Computed values

formula, symmetry, theory, atomic volume [Å³ per atom], measured
Al2BaTe4, P4/nbm, DFT (PBEsol), 33.9, volume 34.77 Å³/atom (diffraction)
A15 AuNb3, -, DFT (PBEsol), 17.3, volume 17.66 Å³/atom (diffraction)